Computed values

Crystal; Symmetry; System; Functional; Remark; Result; experiment
AuIn2Sn2; I4/mmm; -; optB88-vdW; -; volume per atom 26 Å3/atom; -
PdTe2 (palladium telluride); Pa-3, No. 205; -; GGA-PBE; doubtful: the k-mesh, or the interpolation on it, may be too coarse; bulk modulus B 75 GPa; PdTe2 (trigonal layered CdI2-type, P-3m1): bulk modulus = 59 GPa (powder, 300 K, high-pressure XRD)
Ge3N4; I-43d, No. 220; -; GGA-PBE; without LO-TO splitting; highest Γ-point phonon frequency 808 cm-1; Ge3N4 (Fd-3m): highest zone-centre phonon = 854 cm⁻¹ (polycrystal, Raman)
CsAgO (cesium silver oxide); I4/mmm, No. 139; at 6 gigapascals; HSE06@PBE; -; calculated smallest valence-to-conduction band gap at the same k-point 2.597 eV; -
tsumoite (BiTe); -; -; PET-MAD-S 1.6+D3(BJ) (machine-learned potential); -; volume per atom 35 Å3/atom; volume = 33.89 Å³/atom (diffraction)
CdZrO3 (cadmium zirconium oxide); R3c, No. 161; -; GGA-PBEsol; -; "hole eff. mass (directional harmonic avg.) 2.275 m₀; Hill-averaged shear modulus GH 66.85 GPa; VRH Young's modulus 177.9 GPa; elastic stiffness c11 294.8 GPa; elastic stiffness c12 157.1 GPa"; -
CoCd3O4 (cobalt cadmium oxide); Pm, No. 6; -; DFT-LDA; -; maximum atom-resolved spin moment 2.487 μB; -
tetragonal YOCl; P4/nmm; +2.25% shear strain between [001] and [100]; GW (G0W0 from PBE); -; calculated bandgap energy 6.8 eV; -
LaCuSi; P63/mmc; -; GGA-PBEsol; doubtful; average DOS within approximately ±0.2 eV of the Fermi level 0.460 states/eV per atom; -
HfZrC2; R-3m; +3% biaxial strain in the (0001) plane; GGA-PBE; -; lattice strain perpendicular to the (0001) planes -1.612 %; -
CuAu-ordered CuInTe2; -; at 2 gigapascals; revPBE+D3(BJ); -; volume per atom 29 Å3/atom; CuInTe2 (I-42d) at ambient pressure: volume = 29.33 Å³/atom (diffraction)
Ac3Ge (actinium germanide); P6_3/mmc, No. 194; -; PET-OMat-S (machine-learned potential); -; bulk modulus B 36 GPa; -
CuAu-ordered In0.5Ga0.5P; P-4m2, No. 115; -; PBE0; -; calculated smallest valence-to-conduction band gap at the same k-point 2.416 eV; In0.5Ga0.5P (alloy, F-43m): band gap = 1.9 eV (295 K)
In5Al2GaSe8 (indium aluminum gallium selenide); C2, No. 5; using the In5Al2GaTe8 cell parameters; PBE0; -; calculated bandgap energy 1.6 eV; -
Ba4Cr3SnO12 (barium chromium tin oxide); C2/m, No. 12; -; r2SCAN meta-GGA; -; maximum atom-resolved spin moment 2.170 μB; -
gray selenium (Se); -; ε_biax = +1% in the (0001) plane; r²SCAN+rVV10; -; "energy relative to the unstrained structure 0.157 meV/atom; half-trace of the in-plane stress tensor (compression negative) 0.204 GPa"; -
TiO2; P42/nmc; -; HSE06 hybrid DFT; -; calculated smallest valence-to-conduction band gap at the same k-point 4.033 eV; TiO2 (anatase, I41/amd): smallest direct gap = 3.5 eV
Fe-Pt-Pd-Ni compound FePtPdNi; Pmmm, No. 47; ε_biax = -3.6% in the (001) plane; MACE-MPA-0 (machine-learned potential); -; volume per atom 13 Å3/atom; -
ordered Al0.5In0.5; R-3m, No. 166; -; GGA-PBE; -; enthalpy of formation 0.2 eV/atom; -
K2Ge2Se5; P2_1/m, No. 11; -; PBE0; doubtful: the k-points may have missed a band edge, or a crossing of bands; calculated bandgap energy 3.5 eV; -
InGa3Al2N6; P3m1; -1% biaxial strain in the (11-20) plane; HSE06@PBE; -; calculated smallest valence-to-conduction band gap at the same k-point 2.241 eV; -
AgInTe2 (silver indium telluride); I-42d, No. 122; -; GGA-PBEsol; -; structural energy difference relative to the R3m form -52.43 meV/atom; -
In2AlGaN4 (indium aluminum gallium nitride); Pm, No. 6; -; GGA-PBE; -; volume per atom 14 Å3/atom; -
NbW2MoSe8; Pmm2; +3% uniaxial strain along [001], other dimensions held; DFT-LDA; -; calculated bandgap energy 0.0 eV; -
Mg3InGaO6 (magnesium indium gallium oxide); R3m, No. 160; uniaxially strained by -4.5% along [0001], zero transverse strain; MACE-MPA-0 (machine-learned potential); -; "energy relative to the unstrained structure 16.82 meV/atom; axial stress under uniaxial loading (tensile positive) -9.923 GPa"; -
Ta2Si4C5Ge; P3m1, No. 156; -; rev-vdW-DF2; -; enthalpy of formation 0.0 eV/atom; -
Cs2Al2V2O9 (cesium aluminum vanadium oxide); P-1, No. 2; -; PBE+U; -; "cell length a 5.340 angstrom; length of lattice vector b 7.722 angstrom; cell length c 8.148 angstrom"; -
GaBNP; P-6m2, No. 187; ε_biax = -0.5% in the (0001) plane; PBE+D3(BJ); -; me* 0.21 m₀; -
In3GaN4; P63mc; -; DFT-LDA; doubtful: the gap is so narrow that the bands may be inverted; me* 0.03 m₀; -
beta-Zr; Im-3m; -; GGA-PBE; -; calculated bandgap energy 0.0 eV; band gap = 0 eV (β (bcc), metallic, no gap)
Ga5AlAs6; Cm; +1.5% biaxial strain in the (001) plane, other dimensions held; GGA-PBE; -; "⟨dNN⟩ 2.507 angstrom; d_min(Al–first shell) 2.495 angstrom; longest Al–neighbour distance in the first coordination sphere 2.513 angstrom"; -
Zr2SnSiO8; Pmmm, No. 47; -; PBE0@PBE; -; calculated bandgap energy 4.3 eV; -